We ran PET-MAD-S 1.6 (machine-learned potential) on HfTiGe (P4/nmm) (remark: without LO-TO splitting) and found that its highest zone-center phonon is 335 cm-1.

We ran DFT-PBEsol on Sc2S (P6_3mc) (pressure: 2 GPa) and found that its density of states within about 0.2 eV of the Fermi level is 0.842 states/eV per atom.

We ran DFT-HSE06 on Tl2Sc2Bi2S (I4/mmm) and found that its density of states within about 0.2 eV of the Fermi level is 0.117 states/eV per atom.

When Ti3Ir2NiAl2Si (Amm2) is calculated with DFT-PBEsol, the formation energy is -0.8 eV/atom.

We ran DFT-HSE06 on Ba2ZnO3 (Immm) (uniaxial [100] strain of +1%) and found that its longest distance from Ba to its first shell of neighbours is 2.840 Å and its mean transverse strain is -0.232 %.

We ran DFT-PBEsol on trigonal potassium germanium fluoride (ε_biax = +2.4% in the (0001) plane) (remark: without LO-TO splitting) and found that its highest zone-center phonon is 575 cm-1. In experiments on unstrained K2GeF6 (P-3m1), the highest zone-centre phonon is 630 cm⁻¹ (powder, Raman).

When PbCd3S4 (Cc) is calculated with DFT-HSE06, the density is 5.200 g/cm³, the mean distance to the nearest neighbour is 2.559 Å, the lattice constant a is 8.307 Å, the lattice constant b is 14.57 Å, the lattice constant c is 8.270 Å and the β of the conventional cell is 120.9 °.

We ran DFT-PBEsol on AuZn2Sn (P4/mmm) and found that its lowest optical phonon at the zone centre (negative if imaginary) is -28.16 cm⁻¹.

When La3TiAl2O9 (P-3m1) is calculated with DFT-HSE06, the largest spin moment on one atom is 0.819 μB.

When ScZr2Cu3Al3 (Amm2) is calculated with PET-MAD-S 1.6 (machine-learned potential) (remark: without LO-TO splitting), the highest zone-center phonon is 335 cm-1.

When Pd3S (Cmcm) (+2% equibiaxial strain in (010), other strain components zero) is calculated with DFT-r2SCAN, the density of states within about 0.2 eV of the Fermi level is 0.377 states/eV per atom, the energy relative to the unstrained cell is 10.22 meV/atom and the mean in-plane stress, positive in tension is 4.861 GPa.

When Ta3WS6 (R3) is calculated with PET-OMAD-S (machine-learned potential) (remark: without LO-TO splitting), the highest zone-center phonon is 456 cm-1.

We ran DFT-PBEsol on Mn5Co (Cmmm) (remark: doubtful: the run may have ended in a false, metastable or unconverged electronic or spin state) and found that its density of states within about 0.2 eV of the Fermi level is 1.521 states/eV per atom.

We ran DFT-r2SCAN on Zr5Tl (Cmmm) and found that its formation energy is -0.1 eV/atom.

We ran HSE06+D3(BJ) on Ce2GeCl2 (P-3m1) (at 4 GPa) and found that its magnetic moment is 0.4 μB/atom.

When cubic Mn3Ga (Fm-3m) (+1% biaxial strain in the (111) plane) is calculated with DFT-PBEsol, the density of states within about 0.2 eV of the Fermi level is 1.104 states/eV per atom, the mean Fermi velocity is 1.503 10⁵ m/s, the largest spin moment on one atom is 2.683 μB, the magnetocrystalline anisotropy (positive for an easy axis) is -0.005 meV/atom, the magnetocrystalline anisotropy per volume (positive for an easy axis) is -0.061 MJ/m³ and the orbital moment of the most magnetic element is 0.024 μB. Measurements on unstrained Mn3Ga (D0_22, I4/mmm) find an ordered moment of 3.29 μB (for Mn, 2b site, total magnitude, tilted 21 deg from c-axis, neutron diffraction) and a magnetic anisotropy constant of 1 MJ/m³ (298 K).